First-principles data

Q: What does GGA-PBE give for the (100) surface of Si2CN4 in Aea2 (8.3 Å film)?
A: The CBM depth below vacuum is 2.9 eV.

Task: estimate the GGA-PBE result for a neutral vacant copper site in ScCuS2 in P3m1, no. 156 (36-atom supercell).
Answer: theoretical maximum gap around the Fermi energy 1.016 eV and theoretical energy separation between the highest filled and lowest empty states 0.000 eV
In the lab, undoped ScCuS2 (P3m1) shows a band gap of 2.05 eV (powder, diffuse reflection spectroscopy).

Q: What does GGA-PBE give for iron-site cobalt in C15 HfFe2 in Fd-3m, no. 227 (site fraction 1/16)?
A: The a-axis length is 6.990 Å, the mean distance between the dopant and its 6 nearest neighbours is 2.474 Å and the volume change per atom is -0.098 %.

Task: estimate the PBE+D3(BJ) result for a sheet of Mo3SnTe8 in Pm (1 layer).
Answer: N(E) within ~0.2 eV of E_F 0.447 states/eV per atom

Q: What does GGA-PBE give for a neutral vacant carbon site in Zr2CSe in R-3m, no. 166 (28-atom supercell)?
A: The N(E) within ~0.4 eV of E_F is 0.460 states/eV per atom.

Q: What does PBEsol+D3(BJ) give for a (0 1 0)-oriented surface of Na3AlGeSe in Ima2, no. 46 (film thickness 13.8 Å)?
A: The valence band maximum below the vacuum level is 2.2 eV.

Task: estimate the GGA-PBE result for a (0 1 0)-oriented surface of ordered NbAs0.5P0.5 in Imm2, no. 44 (film thickness 3.4 Å).
Answer: valence band maximum below the vacuum level 4.8 eV

Task: estimate the PBE0 result for aluminum-site cobalt in ordered AgAl0.5Ga0.5Te2 in I-4, no. 82 (site fraction 1/4).
Answer: cell spin magnetic moment 2 Bohr magnetons and maximum spin magnetic moment on a single atom 2.263 Bohr magnetons

Task: estimate the PBE0@PBE result for the (110) surface of zinc-blende InP in F-43m (6.2 Å film).
Answer: theoretical lowest direct band-gap energy E_dir 2.426 eV
In the lab, bulk InP (F-43m) shows a band gap of 1.3 eV (300 K).

Task: estimate the GGA-PBE result for ordered Sc0.5Al0.5HfZrN in P3m1, no. 156 (remark: doubtful: it includes the strain energy of another functional's geometry).
Answer: heat of formation -1.1 eV/atom

Q: What does GGA-PBEsol give for selenium-site carbon in Bi2Se in I4_1/amd, no. 141 (site fraction 1/8)?
A: The a-axis length is 8.113 Å, the cell length c is 5.519 Å, the mean distance between the dopant and its 4 nearest neighbours is 2.338 Å and the volume change per atom is -3.197 %.

Task: estimate the r²SCAN result for a (11-20)-oriented surface of Li5TlIn in R3m, no. 160 (film thickness 4.6 Å).
Answer: theoretical band gap E_g 0.0 eV

Q: What does HSE06 give for a neutral vacant oxygen site (next to 2 Hf) in ordered BaHf0.5Zr0.5O3 in P4/mmm, no. 123 (30-atom supercell)?
A: The theoretical maximum gap around the Fermi energy is 3.368 eV and the theoretical energy separation between the highest filled and lowest empty states is 1.013 eV.

Q: What does LDA give for LiMg2Sn in Cm?
A: The volume per atom is 21 Å³/atom.

Task: estimate the HSE03 result for α-cristobalite-like CO2 in P4_12_12, no. 92.
Answer: theoretical maximum gap around the Fermi energy 8.580 eV and theoretical energy separation between the highest filled and lowest empty states 8.580 eV

Task: estimate the GGA-PBE result for γ-ZrH in P42/mmc.
Answer: a-axis length 3.229 Å, cell length c 5.024 Å, mass density 5.848 g/cm³, nearest-neighbor distance averaged over all atoms 2.046 Å and shortest interatomic distance 2.046 Å
Experimentally, it has a = 3.243, c = 4.948 Å (diffraction).